DFT results

DFT (PBEsol) gives orthorhombic HfVO4 [#65] (at 2 GPa) a longest distance from Hf to its first shell of neighbours of 2.073 Å and a change in volume of -0.844 %. MACE-MPA-0 (machine-learned potential) predicts that tetragonal Ba2SbTaO6 [#123] has a shear modulus (Hill average) of 54.37 GPa, a Young's modulus (Hill average) of 140.2 GPa, an elastic constant C11 of 220.2 GPa, an elastic constant C12 of 62.05 GPa, an elastic constant C13 of 67.95 GPa and an elastic constant C33 of 167.4 GPa. r2SCAN+D3(BJ) predicts that trigonal GeSSe [#156] has a bulk modulus of 40 GPa. DFT (PBEsol) predicts that tetragonal GeSi4C5 [#82] (remark: doubtful) has a mean electron mass of 0.29 m_e. DFT (PBEsol) gives a 2D sheet of WSSe (+3% uniaxial strain in its plane, at right angles to a shortest lattice vector) a lowest optical phonon at the zone centre (negative if imaginary) of 107.6 cm⁻¹. PET-MAD-S 1.6+D3(BJ) (machine-learned potential) gives rhombohedral Ge3Si3N8 [#166] (remark: without LO-TO splitting) a top optical phonon of 946 cm-1. revPBE predicts that orthorhombic ZrHf3N4 [#65] has a density of states within about 0.2 eV of the Fermi level of 0.297 states/eV per atom. PBE+D3(BJ) predicts that VZrS2Se2 [P-3m1] has a net moment of 0.18 μB/atom. DFT (r2SCAN) predicts that orthorhombic MgInAlO4 [#74] has a longest distance from Al to its first shell of neighbours of 1.988 Å. r2SCAN+rVV10 gives tetragonal MnO2 [#102] (at 8 GPa) a hole mass (harmonic mean over directions) of 1.668 m_e and a largest spin moment on one atom of 2.665 μB. Experiment gives MnO2 (P42/mnm) at ambient pressure an ordered moment of 2.34 μB (for Mn). HSE06@PBE predicts that trigonal CsSbP2O8 [#147] (-1.6% uniaxial strain along [0001]) has a calculated band gap of 5.03 eV. MACE-MPA-0 (machine-learned potential) gives monoclinic In3GaP2As2 [#8] (+1.6% biaxial strain in the (010) plane, other dimensions held) an energy relative to the unstrained cell of 5.905 meV/atom and a mean in-plane stress, positive in tension of 2.145 GPa. DFT (LDA) predicts that monoclinic Pb2Ge2Se3Te3 [#8] (+4.5% uniaxial strain along [010]) has a volume of 26.4 Å³/atom. r2SCAN+D3(BJ) gives rhombohedral As8Te9 [#166] (remark: doubtful: it includes the strain energy of another functional's geometry) an energy of formation of 0.04 eV/atom. GW (G0W0 from PBE) predicts that zinc-blende ZnSe [#216] (+2% biaxial strain in the (001) plane, other dimensions held) has a calculated band gap of 2.11 eV. As measured, unstrained ZnSe (zincblende, F-43m) has a band gap of 2.7 eV (298 K). DFT (PBEsol) predicts that orthorhombic LiBiZr2O6 [#25] has a volume of 14.0 Å³/atom. r2SCAN+D3(BJ) predicts that monoclinic W2Mo2S3Te5 [#6] has a shortest distance from W to its first shell of neighbours of 2.390 Å and a longest distance from W to its first shell of neighbours of 2.725 Å. DFT (PBE) gives HfNbSi2O8 [P2] (-3.6% uniaxial strain along [100]) a longest distance from Hf to its first shell of neighbours of 2.092 Å and a mean transverse strain of 0.906 %. PBE+D3(BJ) predicts that rhombohedral AsSbSe2Te [#160] (remark: doubtful: the gap is so narrow that the bands may be inverted) has a hole mass (harmonic mean over directions) of 0.119 m_e. DFT (PBEsol) predicts that trigonal TiSi2C2Sn [#156] has a lattice constant a of 3.092 Å, a lattice constant c of 10.26 Å, a density of 4.824 g/cm³ and a mean distance to the nearest neighbour of 2.067 Å. DFT (LDA) predicts that beta-SnF2 [P212121] (remark: doubtful: it includes the strain energy of another functional's geometry) has an energy of formation of -2.39 eV/atom. In experiments on SnF2 (C2/c), the formation enthalpy is -648.5 kJ/mol (298.15 K). MACE-MPA-0+D3(BJ) (machine-learned potential) gives Sb2Te3 [R-3m] (-3% biaxial strain in the (0001) plane) a lowest optical phonon at the zone centre (negative if imaginary) of 54.96 cm⁻¹. LAK predicts that cubic PbBi [#221] has an energy of formation of 0.15 eV/atom. CHGNet 0.3.0 (machine-learned potential) gives orthorhombic WGeO4 [#31] (remark: doubtful: it relaxed to a cell whose proportions differ from the given one's by over 8%; without LO-TO splitting) a top optical phonon of 728 cm-1. PET-MAD-S 1.6 (machine-learned potential) predicts that rhombohedral Hg2PCl [#160] has an energy of formation of -0.20 eV/atom. DFT (PBE) predicts that tetragonal PtRhAl2 [#123] (at 12 GPa) has a calculated band gap of 0.00 eV. DFT (r2SCAN) gives 15R-SiC [#160] (+1% biaxial strain in the (0001) plane) a hole mass (harmonic mean over directions) of 0.588 m_e, an energy relative to the unstrained cell of 3.932 meV/atom and a mean in-plane stress, positive in tension of 5.981 GPa. Experimentally, unstrained SiC (6H, P63mc) has a hole mass of 1 m_e (single overall value). Stillinger-Weber (force field) gives trigonal Zn2SSe [#156] (+0.75% uniaxial strain along [11-20]) a lowest optical phonon at the zone centre (negative if imaginary) of 97.91 cm⁻¹. DFT (PBEsol) predicts that monoclinic MnFe2Ni3 [#10] (-2.25% biaxial strain in the (001) plane, other dimensions held) has a calculated band gap of 0.00 eV. DFT (r2SCAN) gives rhombohedral Cd2Zn2SeTe3 [#160] (remark: doubtful: it includes the strain energy of another functional's geometry) an energy of formation of -0.59 eV/atom. DFT (PBEsol) gives tetragonal Ba2GaTaO6 [#123] (+2.4% biaxial strain in the (100) plane, other dimensions held) an energy relative to the unstrained cell of 16.21 meV/atom and a mean in-plane stress, positive in tension of 7.694 GPa. PBEsol+D3(BJ) gives trigonal HgCdSe2 [#156] (at 2 GPa) a lowest optical phonon at the zone centre (negative if imaginary) of 14.02 cm⁻¹.